First-principles data

Q: What does DFT (PBE) give for NbTaCSi (#160)?
A: The volume is 14 Å³/atom.

Task: estimate the DFT (PBE) result for Ba₂TiTaO₆ (#123) ((001) in-plane biaxial strain of -0.75%).
Answer: volume 13 Å³/atom

Task: estimate the DFT (PBEsol) result for Hf3Mo2WC3N3 (P31m) (-2% biaxial strain in the (0001) plane).
Answer: strain normal to the (0001) plane 0.654 %

Task: estimate the DFT (PBEsol) result for Al₃NPAs (#156) ((0001) in-plane biaxial strain of +1%).
Answer: lowest optical phonon at the zone centre (negative if imaginary) 75.68 cm⁻¹

Task: estimate the SevenNet-0 (machine-learned potential) result for a sheet of In4TeSeS2 (-2% uniaxial strain in its plane, at right angles to a shortest lattice vector).
Answer: energy relative to the unstrained cell 1.396 meV/atom and uniaxial stress, positive in tension -0.594 N/m

Task: estimate the DFT (PBE) result for ordered In₀.₅Ga₀.₅Sb (#156) (remark: without LO-TO splitting).
Answer: top optical phonon 198 cm-1

Task: estimate the DFT-LDA result for CoNiAu₂Sn₄ (#10) ((100) in-plane biaxial strain of +3%).
Answer: calculated band gap 0.0 eV

Task: estimate the MACE-MPA-0 (machine-learned potential) result for hafnium germanate (#115).
Answer: elastic constant C11 271.7 GPa, elastic constant C12 268.9 GPa, elastic constant C13 64.09 GPa, elastic constant C33 162.9 GPa and elastic constant C44 -299.5 GPa

Task: estimate the DFT (PBEsol) result for gallium orthophosphate (#62).
Answer: energy of formation -2.2 eV/atom
In the lab, GaPO4 (trigonal, P3121) shows a formation enthalpy of -1413 kJ/mol.

Q: What does DFT (PBE) give for monoclinic titanium monoxide (#12)?
A: The calculated band gap is 0.0 eV.

Task: estimate the SevenNet-0 (machine-learned potential) result for CoCu₂ (#164).
Answer: volume 11 Å³/atom

Task: estimate the DFT (PBE) result for a nanosheet of zinc dichloride (biaxial in-plane strain ε = -1%).
Answer: mean distance to the nearest neighbour 2.479 Å, height between the outermost atoms 2.772 Å, shortest distance from Zn to its first shell of neighbours 2.479 Å and longest distance from Zn to its first shell of neighbours 2.479 Å

Q: What does HSE06@PBE give for ordered GaTe₀.₇₅Se₀.₂₅ (#156) ((0001) in-plane biaxial strain of +0.75%)?
A: The calculated smallest direct gap is 0.496 eV.

Q: What does PET-OMAD-S (machine-learned potential) give for IrRh (#123) ((001) in-plane biaxial strain of -0.75%) (remark: without LO-TO splitting)?
A: The top optical phonon is 205 cm-1.

Q: What does DFT (PBEsol) give for Rb₅AgTe₃ (#189)?
A: The energy of formation is -0.8 eV/atom.

Task: estimate the r2SCAN meta-GGA result for NiSi2 (Fm-3m) (-1.2% biaxial strain in the (001) plane).
Answer: density of states within about 0.2 eV of the Fermi level 0.278 states/eV per atom and mean Fermi velocity 7.309 10⁵ m/s

Q: What does r2SCAN meta-GGA give for Hf₂ZrSnO₈ (#1) (uniaxial strain ∥ [001]: +0.8%)?
A: The energy relative to the unstrained cell is 0.485 meV/atom and the uniaxial stress, positive in tension is 1.874 GPa.

Q: What does DFT-LDA give for cuprite copper(I) oxide?
A: The shear modulus (Hill average) is 2.05 GPa, the Young's modulus (Hill average) is 6.12 GPa, the elastic constant C11 is 150.7 GPa, the elastic constant C12 is 135.4 GPa and the elastic constant C44 is 0.48 GPa.
Experiment gives it a shear modulus of 10.3 GPa (single crystal, ultrasonic), a Young's modulus of 30.12 GPa (cuprite, 293 K), a C11 of 126.1 GPa (cuprite, 293 K), a C12 of 105 GPa (cuprite, simple cubic, quoted earlier experiment) and a C44 of 10.9 GPa (cubic).

Task: estimate the SCC-DFTB (tight binding) result for R8 Si (R-3) (+1% uniaxial strain along [0001]).
Answer: volume 18 Å³/atom
As measured, unstrained Si (Fd-3m) has a volume of 20.02 Å³/atom (298 K, diffraction).

Task: estimate the DFT (PBEsol) result for B₇N₆P (#119) ((001) in-plane biaxial strain of +2.25%).
Answer: energy relative to the unstrained cell 12.12 meV/atom and mean in-plane stress, positive in tension 13.97 GPa

Q: What does PET-OMat-S (machine-learned potential) give for ordered AlP₀.₅As₀.₅ (#115) (remark: without LO-TO splitting)?
A: The top optical phonon is 403 cm-1.

Task: estimate the PBEsol0 result for HfSnO₄ (#51) (-4.5% (100) biaxial strain, out-of-plane dimension fixed).
Answer: calculated band gap 5.9 eV

Q: What does GFN1-xTB (tight binding) give for ordered Si₀.₅Sn₀.₅ (#186) ((0001) in-plane biaxial strain of -0.5%) (remark: without LO-TO splitting)?
A: The top optical phonon is 364 cm-1.

Task: estimate the GW (G₀W₀@PBEsol) result for cubic perovskite BZO ((001) in-plane biaxial strain of -0.75%).
Answer: calculated band gap 4.7 eV
Measurements on unstrained BaZrO3 (cubic perovskite, Pm-3m) find a band gap of 4.8 eV (powder, UV-visible spectroscopy).

Task: estimate the SCAN result for TaPO (#14).
Answer: density of states within about 0.4 eV of the Fermi level 0.313 states/eV per atom

Task: estimate the PET-OMat-S (machine-learned potential) result for cubic strontium stannate (#221).
Answer: lowest optical phonon at the zone centre (negative if imaginary) 55.72 cm⁻¹

Q: What does DFT (PBEsol) give for ordered Cd₀.₅Zn₀.₅MoO₄ (#3) ((100) in-plane biaxial strain of -0.8%)?
A: The longest distance from Zn to its first shell of neighbours is 2.335 Å and the strain normal to the (100) plane is 0.830 %.

Q: What does SevenNet-0 (machine-learned potential) give for Hf₂ZrN₂ (#160)?
A: The lowest optical phonon at the zone centre (negative if imaginary) is 73.13 cm⁻¹.

Q: What does RPBE give for GeO2 (P6322)?
A: The calculated smallest direct gap is 3.417 eV.
As measured, GeO2 (rutile, P42/mnm) has a band gap of 4.68 eV.

Q: What does PBE0@PBE give for a nanosheet of ordered In₀.₅Ga₀.₅Se₀.₅Te₀.₅?
A: The calculated band gap is 1.8 eV.

Q: What does DFT (PBEsol) give for Au2CdSnTe4 (I-42m) (at 1 GPa)?
A: The density of states within about 0.2 eV of the Fermi level is 0.122 states/eV per atom.

Task: estimate the AM05 result for YHF (#216) (under 12 GPa pressure).
Answer: density of states within about 0.2 eV of the Fermi level 0.380 states/eV per atom and mean Fermi velocity 4.643 10⁵ m/s